Relaxed structures from a DFT study of Rh on Y's site in Y3Al5O12 (Ia-3d)

They can include metastable forms and reference structures, such as a clean host or a free molecule. Learned potentials proposed many of the starting structures, and made any amorphous part.

A periodic cell (Al20O48RhY11, net moment 2 μB), relaxed in DD-RSH-CAM with forces of up to 0.13 eV/Å left:
80
Lattice="6.0052 6.0052 -6.0052 6.0052 6.0052 6.0052 6.0052 -6.0052 -6.0052" pbc="T T T"
O 11.823 0.54 -10.132
Al 10.579 -0.022 -8.974
Al 9.021 2.992 -9.002
Al 14.968 2.991 -8.987
O 13.22 2.567 -8.626
O 9.419 1.188 -8.416
Al 12.004 3.022 -7.489
O 8.429 3.337 -7.216
O 7.797 -0.363 -6.605
O 6.595 -4.224 -6.354
O 11.422 1.789 -6.369
O 12.582 4.22 -6.327
Al 9.011 -1.505 -6.017
Y 9.023 1.488 -6.013
Al 9.031 4.473 -6.017
Y 15.011 4.505 -6
Al 6.024 5.979 -6.015
Al 11.998 6.002 -5.99
O 6.583 1.777 -5.66
O 10.238 -0.373 -5.459
O 7.789 5.579 -5.45
O 13.8 6.367 -5.402
O 8.419 -2.625 -4.802
O 14.441 2.667 -4.775
O 9.607 3.351 -4.792
Y 6.046 -2.991 -4.469
Al 5.981 2.974 -4.523
Y 12.01 2.994 -4.489
O 6.379 -0.597 -4.204
O 12.341 0.604 -4.172
O 11.61 5.421 -4.188
O 8.653 1.192 -3.596
O 15.412 4.806 -3.573
O 9.248 7.166 -3.646
O 4.801 2.401 -3.356
O 7.222 3.535 -3.416
O 13.221 8.395 -3.352
Rh 7.507 5.779 -3.22
Y 4.504 -0.006 -2.995
Al 7.511 -0.011 -2.99
Y 10.51 -0.011 -3.001
Al 3.015 3.003 -2.993
Al 8.987 2.979 -3.015
Al 10.435 6.026 -3.011
Y 13.511 5.999 -2.995
O 4.782 -2.401 -2.625
O 10.779 2.464 -2.617
O 13.223 3.592 -2.626
O 8.677 -1.184 -2.385
O 2.636 1.203 -2.408
O 9.192 4.867 -2.447
O 6.372 0.579 -1.785
O 5.775 5.351 -1.837
O 11.598 6.583 -1.801
Y 6.025 2.998 -1.494
Al 12.012 3.007 -1.48
Y 11.996 8.987 -1.502
O 8.418 2.639 -1.207
O 3.601 3.359 -1.209
O 9.597 8.631 -1.2
O 4.206 -0.366 -0.587
O 10.238 0.371 -0.527
O 11.409 4.218 -0.362
O 7.799 6.375 -0.417
Y 2.984 1.494 0.014
Al 9.007 1.508 0.018
Y 8.967 4.525 0.026
Al 6.051 6.013 0.004
Al 11.997 5.997 0.002
Al 9.016 7.511 0.034
O 5.407 1.781 0.371
O 6.593 4.192 0.389
O 11.411 10.206 0.362
O 10.232 6.369 0.616
O 9.608 2.626 1.23
Al 6.002 2.979 1.512
O 8.634 4.791 2.421
O 4.776 3.542 2.644
Al 7.502 6.005 3.007
O 6.36 5.4 4.211

A periodic cell (Al20O48RhY11, charge -1, net moment 3 μB), relaxed in DD-RSH-CAM:
80
Lattice="6.0052 6.0052 -6.0052 6.0052 6.0052 6.0052 6.0052 -6.0052 -6.0052" pbc="T T T"
O 11.629 0.623 -10.231
Al 10.548 -0.006 -9.001
Al 9.011 2.994 -9.007
O 13.231 2.499 -8.628
O 9.38 1.198 -8.417
Al 12.013 3.005 -7.496
O 8.422 3.344 -7.21
O 7.803 -0.367 -6.596
O 6.603 -4.218 -6.374
O 11.414 1.791 -6.365
O 12.592 4.209 -6.344
Al 9.01 -1.511 -6.006
Al 6.003 -0.013 -6
Y 9.016 1.489 -6.004
Al 9.005 4.49 -6.004
Y 15.015 4.502 -5.998
Al 6.01 5.998 -5.986
Al 12.005 6.003 -5.994
O 6.591 1.784 -5.651
O 7.78 5.615 -5.472
O 10.22 -0.373 -5.418
O 13.807 6.359 -5.402
O 8.416 -2.635 -4.794
O 14.431 2.649 -4.786
O 9.609 3.359 -4.794
Y 6.021 -3.048 -4.479
Al 6.008 2.989 -4.504
Y 12.008 2.996 -4.496
O 6.373 -0.582 -4.205
O 12.356 0.594 -4.191
O 11.638 5.419 -4.199
O 8.657 1.192 -3.595
O 15.386 4.794 -3.577
O 9.378 7.215 -3.63
O 4.798 2.409 -3.36
O 7.232 3.522 -3.379
O 13.215 8.404 -3.355
Rh 7.506 5.934 -3.056
Y 4.504 -0.01 -2.999
Al 7.512 -0.008 -2.994
Y 10.507 -0.008 -2.997
Al 3.008 2.999 -2.991
Al 9.003 3.008 -2.996
Al 10.469 5.999 -2.995
Y 13.514 5.997 -2.998
Al 8.991 8.981 -2.993
O 4.789 -2.42 -2.63
O 10.801 2.41 -2.629
O 13.216 3.592 -2.637
O 8.662 -1.202 -2.393
O 2.64 1.202 -2.421
O 9.389 4.769 -2.365
O 6.368 0.568 -1.786
O 5.634 5.363 -1.779
O 11.638 6.581 -1.791
Y 6.022 3.033 -1.506
Al 12.011 3.002 -1.492
Y 12.003 8.995 -1.499
O 8.412 2.62 -1.202
O 3.58 3.345 -1.2
O 9.604 8.635 -1.198
O 4.21 -0.37 -0.58
O 10.218 0.361 -0.58
O 7.787 6.37 -0.493
O 11.436 4.201 -0.343
Y 2.986 1.482 0.045
Al 9.007 1.497 0.013
Y 8.991 4.513 -0.031
Al 6.021 6.001 -0.013
Al 9.005 7.503 0.015
O 5.428 1.789 0.357
O 6.597 4.2 0.382
O 11.409 10.204 0.369
O 10.223 6.363 0.596
O 9.582 2.646 1.212
Al 6.003 2.988 1.507
O 8.641 4.789 2.434
O 4.793 3.577 2.644
Al 7.501 6 3.008
O 6.354 5.4 4.208

A periodic cell (Al20O48RhY11, charge -2), relaxed in DD-RSH-CAM with forces of up to 0.12 eV/Å left:
80
Lattice="6.0052 6.0052 -6.0052 6.0052 6.0052 6.0052 6.0052 -6.0052 -6.0052" pbc="T T T"
O 11.528 0.666 -10.322
Al 10.559 0.028 -9.049
O 13.225 2.616 -8.634
O 9.369 1.208 -8.435
Al 12.006 3.031 -7.503
O 8.422 3.335 -7.225
O 7.798 -0.36 -6.609
O 6.613 -4.204 -6.399
O 11.398 1.818 -6.364
O 12.596 4.22 -6.34
Al 9.001 -1.509 -6.02
Al 11.974 0.01 -5.976
Y 9.006 1.498 -6.018
Al 9.012 4.499 -6.035
Y 15.027 4.504 -6.011
Al 6.031 6.01 -5.979
O 6.582 1.789 -5.659
O 7.793 5.63 -5.621
O 10.191 -0.357 -5.405
O 13.826 6.352 -5.402
O 8.4 -2.611 -4.806
O 14.436 2.654 -4.793
O 9.619 3.36 -4.822
Y 6.027 -3.098 -4.472
Al 6.01 2.998 -4.514
Y 12.012 3.014 -4.503
O 6.363 -0.551 -4.213
O 12.358 0.618 -4.201
O 11.648 5.431 -4.212
O 9.49 7.318 -3.671
O 8.66 1.197 -3.623
O 15.391 4.795 -3.58
O 4.814 2.42 -3.361
O 7.269 3.508 -3.415
O 13.198 8.402 -3.352
Y 4.504 -0.008 -2.997
Al 7.517 -0.004 -3.008
Y 10.508 -0.014 -2.99
Al 3.022 3.003 -2.987
Al 9.044 2.971 -3.015
Al 10.458 6.045 -3.032
Y 13.512 5.999 -2.998
Al 8.981 8.979 -3.009
O 4.768 -2.411 -2.633
O 10.828 2.401 -2.647
O 13.22 3.604 -2.645
O 2.644 1.207 -2.452
O 8.673 -1.177 -2.395
O 9.484 4.727 -2.415
Rh 7.507 5.268 -2.267
O 6.384 0.572 -1.794
O 11.633 6.581 -1.795
O 5.529 5.415 -1.726
Y 6.058 3.037 -1.489
Al 12.017 3.016 -1.495
Y 11.996 9.012 -1.503
O 8.461 2.561 -1.222
O 3.577 3.337 -1.197
O 9.607 8.643 -1.201
O 4.241 -0.372 -0.594
O 10.223 0.344 -0.626
O 7.744 6.417 -0.507
O 11.436 4.198 -0.336
Al 6.014 0.006 0.003
Al 9.04 1.475 0.014
Y 8.955 4.491 -0.038
Al 11.991 5.988 -0.003
Al 9.004 7.515 0.002
Y 2.98 1.467 0.094
O 5.464 1.795 0.343
O 6.552 4.223 0.44
O 11.411 10.206 0.364
O 10.199 6.362 0.58
O 9.548 2.657 1.206
Al 5.973 2.987 1.526
O 8.629 4.795 2.429
O 4.791 3.627 2.657
Al 8.999 2.998 2.995
Al 7.495 6.008 3.005
O 6.339 5.396 4.178

A periodic cell (Al20O48RhY11, charge -3, net moment 1 μB), relaxed in DD-RSH-CAM with forces of up to 0.10 eV/Å left:
80
Lattice="6.0052 6.0052 -6.0052 6.0052 6.0052 6.0052 6.0052 -6.0052 -6.0052" pbc="T T T"
O 11.516 0.671 -10.314
Al 9.018 -2.986 -8.985
Al 10.559 0.034 -9.022
O 13.222 2.622 -8.637
O 9.36 1.231 -8.453
O 11.416 -0.588 -7.652
Al 12.007 3.029 -7.498
O 8.414 3.332 -7.22
O 7.815 -0.36 -6.619
O 6.608 -4.207 -6.394
O 11.381 1.827 -6.359
O 12.605 4.215 -6.337
Al 9.013 -1.504 -6.014
Al 11.984 0.011 -5.972
Y 9.018 1.489 -6.017
Al 9.011 4.493 -6.034
Y 15.025 4.518 -6.007
Al 6.029 6.005 -5.968
O 6.57 1.765 -5.697
O 7.796 5.631 -5.626
O 10.191 -0.365 -5.356
O 13.829 6.364 -5.404
O 8.406 -2.616 -4.803
O 14.448 2.694 -4.769
O 9.636 3.354 -4.831
Y 6.012 -3.084 -4.482
Al 6 2.952 -4.532
Y 11.999 3.011 -4.493
O 6.373 -0.554 -4.218
O 12.333 0.625 -4.169
O 11.659 5.448 -4.236
O 9.502 7.31 -3.677
O 8.685 1.165 -3.63
O 15.386 4.812 -3.573
O 7.279 3.337 -3.463
O 4.791 2.424 -3.369
O 13.194 8.404 -3.364
Y 4.5 0.002 -3.005
Al 7.525 -0.01 -3.009
Y 10.51 -0.016 -2.988
Al 9.034 2.969 -3.016
Al 10.46 6.018 -3.039
Y 13.512 6.009 -3.007
Al 8.984 8.968 -3.004
O 4.771 -2.41 -2.631
O 10.827 2.351 -2.639
O 13.202 3.616 -2.645
O 2.633 1.216 -2.45
O 8.671 -1.19 -2.382
O 9.601 4.649 -2.416
Rh 7.506 5.353 -2.35
O 6.383 0.537 -1.802
O 11.636 6.574 -1.811
Al 12.005 3.009 -1.5
Y 6.092 3.132 -1.532
Y 11.999 9.008 -1.517
O 8.447 2.556 -1.228
O 3.543 3.339 -1.2
O 9.604 8.64 -1.187
O 4.238 -0.376 -0.596
O 10.223 0.349 -0.606
O 11.469 4.202 -0.338
O 7.734 6.464 -0.335
Y 8.922 4.534 -0.13
Al 6.018 0.02 -0.012
Al 9.038 1.494 0.016
Al 11.999 5.981 -0.018
Al 9.013 7.533 0.05
Y 2.996 1.473 0.077
O 5.464 1.805 0.32
O 6.566 4.229 0.444
O 11.414 10.192 0.366
O 10.223 6.371 0.578
O 9.55 2.68 1.196
Al 5.975 2.985 1.506
O 8.628 4.801 2.463
O 4.791 3.606 2.651
Al 8.995 3.012 2.981
Al 7.488 6.01 3.011
O 6.342 5.383 4.191

A periodic cell (Al20O48RhY11, charge -4), relaxed in DD-RSH-CAM with forces of up to 0.28 eV/Å left:
80
Lattice="6.0052 6.0052 -6.0052 6.0052 6.0052 6.0052 6.0052 -6.0052 -6.0052" pbc="T T T"
O 11.536 0.669 -10.295
Al 10.571 -0.002 -9.022
O 13.2 2.723 -8.653
O 9.361 1.206 -8.461
Al 11.971 3.063 -7.505
O 8.418 3.333 -7.238
O 7.807 -0.346 -6.613
O 6.488 -4.151 -6.452
O 11.39 1.799 -6.408
O 12.549 4.229 -6.318
Al 5.996 -5.967 -5.988
Al 8.98 -1.52 -6.049
Al 6.012 0.026 -5.983
Y 9.019 1.49 -6.042
Al 8.987 4.504 -6.046
Y 15.017 4.518 -5.972
O 6.617 1.813 -5.667
O 7.768 5.656 -5.668
O 10.17 -0.394 -5.406
O 13.788 6.391 -5.413
O 14.424 2.641 -4.853
O 8.401 -2.619 -4.82
O 9.606 3.352 -4.847
Y 5.999 -3.089 -4.507
Y 11.981 2.945 -4.507
Al 6.047 3.001 -4.499
O 6.372 -0.518 -4.201
O 12.302 0.541 -4.214
O 11.606 5.527 -4.216
O 8.653 1.15 -3.66
O 9.41 7.26 -3.722
O 15.356 4.798 -3.597
O 4.793 2.447 -3.375
O 7.297 3.387 -3.378
O 13.197 8.408 -3.384
Al 8.994 -3.002 -3.01
Y 10.496 -0.073 -3.024
Y 4.485 0.017 -3.043
Al 7.504 0.004 -2.994
Al 9.066 2.896 -3.035
Al 14.98 2.999 -3.031
Y 13.463 6.007 -3.031
Al 10.392 5.943 -2.867
O 10.851 2.074 -2.722
O 13.124 3.62 -2.683
O 4.745 -2.4 -2.645
O 2.602 1.214 -2.49
O 8.651 -1.173 -2.394
O 10.179 4.243 -2.343
Rh 8.227 6.49 -2.146
O 6.359 0.565 -1.792
O 11.686 6.612 -1.773
O 5.466 5.326 -1.702
Y 6.058 3.099 -1.551
Al 11.766 3.125 -1.586
Y 11.999 9.032 -1.505
O 8.444 2.59 -1.236
O 3.496 3.327 -1.243
O 9.726 8.83 -1.182
O 4.201 -0.369 -0.622
O 10.185 0.337 -0.586
O 11.489 4.249 -0.227
Y 9.066 4.583 -0.197
O 7.685 6.304 -0.204
Al 9.041 7.498 -0.148
Al 5.959 0.021 0.016
Y 2.944 1.48 0.035
Al 9.012 1.503 0.011
Al 5.941 5.929 0.004
O 5.391 1.8 0.288
O 6.552 4.147 0.368
O 11.453 10.234 0.406
O 10.252 6.427 0.623
O 9.561 2.675 1.182
Al 5.972 2.945 1.475
O 8.627 4.796 2.441
O 4.783 3.564 2.597
Al 8.993 3.011 2.961
Al 7.465 5.995 2.971
O 6.324 5.362 4.165

A periodic cell (Al20O48RhY11, charge +2), relaxed in DD-RSH-CAM:
80
Lattice="6.0052 6.0052 -6.0052 6.0052 6.0052 6.0052 6.0052 -6.0052 -6.0052" pbc="T T T"
O 11.908 0.562 -10.174
Al 10.617 0.015 -9.05
Al 9.043 2.977 -9.02
O 9.448 1.19 -8.452
O 13.195 2.29 -8.518
Al 11.952 2.999 -7.436
O 8.48 3.313 -7.238
O 7.796 -0.368 -6.598
O 6.592 -4.215 -6.374
O 11.395 1.79 -6.305
O 12.575 4.214 -6.34
Al 9.155 4.412 -6.081
Al 8.999 -1.505 -6
Y 8.987 1.472 -5.981
Y 15.004 4.511 -5.991
Al 12.011 6.018 -5.987
Al 11.981 0.015 -5.937
O 6.575 1.782 -5.676
O 7.768 5.531 -5.7
O 10.227 -0.383 -5.431
O 13.793 6.363 -5.392
O 8.42 -2.657 -4.776
O 14.446 2.657 -4.793
O 9.601 3.378 -4.774
Y 6.032 -2.989 -4.519
Al 5.986 2.985 -4.522
Y 12.008 3.028 -4.465
O 6.38 -0.601 -4.219
O 12.392 0.579 -4.196
O 11.576 5.428 -4.188
O 8.68 1.168 -3.597
O 15.456 4.813 -3.586
O 9.16 7.163 -3.514
O 4.787 2.396 -3.367
O 7.209 3.44 -3.394
O 13.243 8.417 -3.375
Y 4.524 0.017 -3.019
Al 7.508 -0.008 -3.005
Y 10.511 0.003 -2.996
Al 3.031 3.019 -3.007
Al 8.937 2.982 -3.019
Al 10.424 5.997 -2.98
Y 13.524 6.01 -2.996
O 4.839 -2.418 -2.642
O 10.768 2.485 -2.624
O 13.239 3.606 -2.636
Rh 7.52 6.363 -2.575
O 8.631 -1.239 -2.414
O 2.648 1.218 -2.39
O 9.11 4.938 -2.36
O 6.387 0.594 -1.785
O 5.863 5.577 -1.816
O 11.599 6.58 -1.804
Y 6.076 2.962 -1.535
Al 12.015 3.017 -1.501
Y 12.032 9 -1.507
O 8.42 2.64 -1.196
O 3.621 3.391 -1.207
O 9.628 8.665 -1.224
O 4.225 -0.345 -0.6
O 10.208 0.371 -0.56
O 7.836 6.478 -0.643
O 11.406 4.214 -0.364
Y 3.02 1.546 -0.075
Al 11.933 0.01 -0.013
Al 8.989 1.504 0.016
Y 9.008 4.491 0.03
Al 12.005 6.002 -0.013
Al 9.097 7.562 0.02
O 6.614 4.243 0.347
O 5.398 1.8 0.374
O 11.404 10.225 0.359
O 10.212 6.359 0.602
O 9.637 2.624 1.21
Al 6.032 3.011 1.487
O 8.665 4.793 2.418
O 4.805 3.57 2.626
Al 3.052 3.039 3.01
Al 7.533 6.004 3.018
O 6.396 5.421 4.24

A periodic cell (Al20O48RhY11, charge +4, net moment 2 μB), relaxed in DD-RSH-CAM:
80
Lattice="6.0052 6.0052 -6.0052 6.0052 6.0052 6.0052 6.0052 -6.0052 -6.0052" pbc="T T T"
O 11.813 0.666 -10.102
Al 10.507 0.024 -9.033
Al 9.009 2.982 -9.004
O 13.183 2.332 -8.533
O 9.382 1.206 -8.43
Al 11.915 3.005 -7.452
O 8.48 3.319 -7.203
O 7.775 -0.367 -6.575
O 6.664 -4.3 -6.331
O 11.412 1.753 -6.349
O 12.536 4.204 -6.344
Al 8.978 -1.516 -5.979
Al 11.97 -0.009 -5.982
Y 8.996 1.451 -6.018
Al 9.105 4.356 -5.956
Y 14.961 4.517 -6.042
Al 11.979 5.987 -5.968
O 6.587 1.876 -5.619
O 10.22 -0.4 -5.418
O 13.764 6.387 -5.443
O 7.641 5.131 -5.183
O 8.402 -2.683 -4.764
O 14.473 2.628 -4.826
O 9.662 3.269 -4.712
Al 5.944 3.162 -4.618
Y 6.005 -2.951 -4.517
Y 12.104 2.943 -4.494
O 12.434 0.55 -4.259
O 6.357 -0.582 -4.224
O 11.616 5.455 -4.199
O 7.281 4.455 -3.961
O 8.639 1.197 -3.553
O 15.404 4.817 -3.612
O 9.063 7.036 -3.488
O 13.224 8.426 -3.368
O 4.953 2.574 -3.337
Al 9.004 -2.975 -2.982
Y 10.528 -0.091 -3.045
Y 4.504 -0.029 -3.02
Al 7.473 -0.003 -2.986
Al 9.269 2.794 -2.966
Al 3.046 3.044 -3.022
Y 13.51 6.005 -3.009
Al 10.504 6.073 -3.019
Rh 7.275 6.407 -2.76
O 4.806 -2.4 -2.659
O 10.93 2.296 -2.606
O 13.275 3.582 -2.637
O 8.6 -1.234 -2.422
O 2.701 1.235 -2.434
O 9.6 4.639 -2.337
O 5.745 5.529 -1.855
O 6.317 0.581 -1.769
O 11.616 6.631 -1.791
Al 12.109 2.956 -1.482
Y 12.03 8.991 -1.524
Y 5.979 2.894 -1.409
O 8.378 2.668 -1.314
O 9.603 8.65 -1.265
O 3.617 3.371 -1.186
O 7.841 6.381 -0.824
O 10.19 0.409 -0.601
O 4.107 -0.358 -0.509
O 11.426 4.172 -0.399
Al 11.898 -0.007 -0.091
Y 2.986 1.534 -0.066
Al 9.05 7.524 -0.064
Al 8.957 1.516 -0.036
Al 11.996 6.016 -0.003
Y 8.969 4.486 0.095
O 6.596 4.213 0.338
O 11.279 10.286 0.258
O 5.354 1.798 0.401
O 10.184 6.347 0.579
O 9.585 2.625 1.18
Al 6.013 3.009 1.51
O 8.652 4.781 2.408
O 4.771 3.549 2.627
Al 7.548 6.019 2.997
O 6.411 5.435 4.215

A periodic cell (Al20O48RhY11, charge +4, net moment 2 μB), relaxed in HSE06 with forces of up to 0.28 eV/Å left:
80
Lattice="6.0052 6.0052 -6.0052 6.0052 6.0052 6.0052 6.0052 -6.0052 -6.0052" pbc="T T T"
O 11.807 0.659 -10.115
Al 10.507 0.012 -9.028
Al 9.011 2.982 -9.007
O 13.2 2.333 -8.54
O 9.391 1.205 -8.416
Al 11.925 3.002 -7.458
O 8.464 3.322 -7.208
O 7.769 -0.367 -6.592
O 11.399 1.748 -6.357
O 6.67 -4.296 -6.324
O 12.552 4.205 -6.347
Al 8.975 -1.512 -5.983
Al 11.971 -0.016 -5.983
Y 8.991 1.454 -6.014
Al 9.117 4.359 -5.97
Y 14.957 4.519 -6.042
Al 11.976 5.987 -5.969
O 6.605 1.873 -5.613
O 10.219 -0.399 -5.406
O 13.758 6.389 -5.424
O 7.65 5.135 -5.171
O 8.388 -2.683 -4.77
O 14.458 2.626 -4.823
O 9.682 3.285 -4.714
Al 5.946 3.154 -4.609
Y 6.005 -2.95 -4.515
Y 12.103 2.947 -4.494
O 12.431 0.562 -4.258
O 6.358 -0.596 -4.234
O 11.61 5.426 -4.2
O 7.303 4.459 -3.936
O 8.63 1.214 -3.571
O 15.402 4.811 -3.63
O 9.077 7.04 -3.513
O 13.23 8.41 -3.372
O 4.945 2.544 -3.337
Al 9.003 -2.976 -2.986
Y 10.524 -0.081 -3.036
Y 4.503 -0.024 -3.021
Al 7.471 0.005 -2.99
Al 9.26 2.825 -2.961
Al 3.045 3.042 -3.022
Al 10.499 6.047 -3.006
Y 13.508 6.01 -3.009
Rh 7.289 6.387 -2.778
O 4.809 -2.39 -2.66
O 10.926 2.282 -2.606
O 13.274 3.598 -2.634
O 8.598 -1.229 -2.415
O 2.694 1.24 -2.421
O 9.587 4.646 -2.293
O 5.747 5.477 -1.855
O 6.318 0.596 -1.768
O 11.616 6.649 -1.788
Al 12.107 2.954 -1.486
Y 12.03 8.999 -1.527
Y 5.986 2.906 -1.411
O 8.357 2.666 -1.311
O 9.618 8.649 -1.265
O 3.629 3.373 -1.189
O 7.838 6.377 -0.825
O 10.186 0.408 -0.616
O 4.115 -0.354 -0.536
O 11.395 4.187 -0.421
Al 11.895 -0.004 -0.082
Y 2.988 1.527 -0.063
Al 9.048 7.526 -0.061
Al 8.953 1.516 -0.034
Al 11.996 6.029 -0.006
Y 8.964 4.485 0.088
O 6.607 4.213 0.345
O 11.274 10.284 0.268
O 5.338 1.795 0.403
O 10.187 6.352 0.594
O 9.611 2.621 1.181
Al 6.013 3.007 1.514
O 8.653 4.779 2.4
O 4.768 3.567 2.625
Al 7.546 6.017 2.999
O 6.414 5.424 4.227

A periodic cell (Al20O48RhY11, charge +2), relaxed in HSE06 with forces of up to 0.22 eV/Å left:
80
Lattice="6.0052 6.0052 -6.0052 6.0052 6.0052 6.0052 6.0052 -6.0052 -6.0052" pbc="T T T"
O 11.91 0.569 -10.16
Al 10.611 0.006 -9.041
Al 9.043 2.973 -9.02
O 13.202 2.29 -8.53
O 9.45 1.19 -8.432
Al 11.956 2.999 -7.441
O 8.461 3.304 -7.243
O 7.793 -0.368 -6.613
O 6.598 -4.211 -6.368
O 11.386 1.787 -6.308
O 12.595 4.218 -6.348
Al 9.124 4.424 -6.083
Al 9.002 -1.502 -6
Y 8.992 1.474 -5.983
Y 15.003 4.506 -5.994
Al 12.008 6.018 -5.988
Al 11.988 0.011 -5.936
O 6.592 1.782 -5.664
O 7.746 5.534 -5.718
O 10.232 -0.383 -5.41
O 13.794 6.365 -5.385
O 8.409 -2.654 -4.777
O 14.426 2.652 -4.79
O 9.606 3.387 -4.774
Y 6.035 -2.978 -4.516
Al 5.987 2.995 -4.519
Y 12.01 3.034 -4.469
O 6.382 -0.613 -4.22
O 12.39 0.591 -4.186
O 11.585 5.412 -4.191
O 8.677 1.18 -3.606
O 15.452 4.81 -3.601
O 9.165 7.156 -3.556
O 4.79 2.386 -3.367
O 7.211 3.498 -3.394
O 13.245 8.399 -3.376
Y 4.525 0.014 -3.017
Al 7.508 -0.004 -3.004
Y 10.508 0.015 -2.991
Al 3.032 3.021 -3.006
Al 8.941 2.997 -3.019
Al 10.43 6 -2.99
Y 13.525 6.007 -2.998
O 4.836 -2.403 -2.642
O 10.765 2.471 -2.626
O 13.242 3.617 -2.63
Rh 7.509 6.336 -2.6
O 8.632 -1.234 -2.4
O 2.652 1.225 -2.383
O 9.129 4.931 -2.351
O 6.387 0.612 -1.784
O 5.842 5.533 -1.809
O 11.598 6.599 -1.804
Y 6.068 2.977 -1.533
Al 12.012 3.018 -1.498
Y 12.035 8.988 -1.5
O 8.412 2.642 -1.2
O 3.64 3.395 -1.209
O 9.636 8.651 -1.232
O 4.227 -0.348 -0.614
O 10.218 0.371 -0.578
O 7.824 6.462 -0.639
O 11.388 4.221 -0.368
Y 3.005 1.532 -0.067
Al 11.945 0.01 0.008
Al 8.994 1.504 0.011
Y 9.007 4.488 0.033
Al 12.004 6.004 -0.011
Al 9.087 7.555 0.021
O 5.38 1.797 0.381
O 6.627 4.239 0.353
O 11.383 10.225 0.359
O 10.214 6.36 0.616
O 9.659 2.614 1.214
Al 6.031 3.009 1.491
O 8.667 4.786 2.401
O 4.807 3.59 2.634
Al 3.046 3.035 3.005
Al 7.549 6.007 3.009
O 6.433 5.403 4.257

A periodic cell (Al20O48RhY11, charge +2), relaxed in DD-RSH-CAM with forces of up to 0.13 eV/Å left:
80
Lattice="6.0052 6.0052 -6.0052 6.0052 6.0052 6.0052 6.0052 -6.0052 -6.0052" pbc="T T T"
O 12.022 0.735 -9.838
Al 9.042 2.977 -9.005
Al 10.61 0.017 -8.949
O 13.268 2.322 -8.464
O 9.428 1.19 -8.409
Al 11.943 3.007 -7.43
O 8.458 3.33 -7.232
O 7.783 -0.375 -6.606
O 6.557 -4.22 -6.374
O 11.365 1.783 -6.331
O 12.58 4.212 -6.337
Al 8.987 -1.522 -6.017
Al 11.968 0.006 -5.953
Y 8.989 1.486 -6.022
Al 9.022 4.489 -6.024
Y 15.052 4.524 -5.966
Al 11.997 6.005 -5.999
O 6.569 1.774 -5.673
O 7.8 5.642 -5.631
O 10.229 -0.402 -5.454
O 13.815 6.358 -5.41
O 8.392 -2.642 -4.773
O 14.457 2.668 -4.793
O 9.558 3.37 -4.761
Y 6.039 -2.946 -4.526
Al 6.008 2.983 -4.514
Y 11.988 3.039 -4.485
O 6.354 -0.609 -4.226
O 12.4 0.588 -4.246
O 11.556 5.436 -4.174
O 8.671 1.105 -3.635
O 15.482 4.832 -3.573
O 9.149 7.214 -3.52
O 4.79 2.397 -3.371
O 7.23 3.387 -3.361
O 13.249 8.404 -3.376
Y 10.516 -0.062 -3.061
Al 8.92 2.823 -3.063
Y 4.512 0.009 -2.989
Al 7.493 -0.042 -3.011
Al 3.03 3.007 -3
Y 13.52 5.999 -3.007
Al 10.424 6.067 -2.984
O 4.849 -2.428 -2.653
O 10.752 2.467 -2.651
O 13.221 3.596 -2.648
Rh 7.513 6.385 -2.62
O 8.632 -1.246 -2.41
O 2.632 1.206 -2.416
O 9.009 5.184 -2.257
O 6.392 0.585 -1.795
O 5.879 5.489 -1.793
O 11.606 6.602 -1.809
Y 6.061 2.951 -1.521
Al 11.99 3.006 -1.513
Y 12.045 8.99 -1.514
O 8.474 2.632 -1.217
O 3.607 3.376 -1.22
O 9.667 8.678 -1.216
O 7.763 6.547 -0.675
O 4.234 -0.372 -0.606
O 10.282 0.351 -0.526
O 11.382 4.22 -0.391
Y 2.962 1.48 -0.049
Al 9.042 1.487 0.006
Al 11.991 6.007 -0.023
Al 9.09 7.58 0.008
Y 8.988 4.48 0.062
O 5.415 1.781 0.374
O 6.635 4.231 0.361
O 11.476 10.248 0.371
O 10.178 6.352 0.58
O 9.648 2.61 1.22
Al 6.04 2.988 1.483
O 8.673 4.778 2.399
O 4.8 3.553 2.603
Al 3.059 3.051 3.011
Al 7.534 5.995 2.965
O 6.354 5.372 4.11
Al 6.108 5.943 5.833
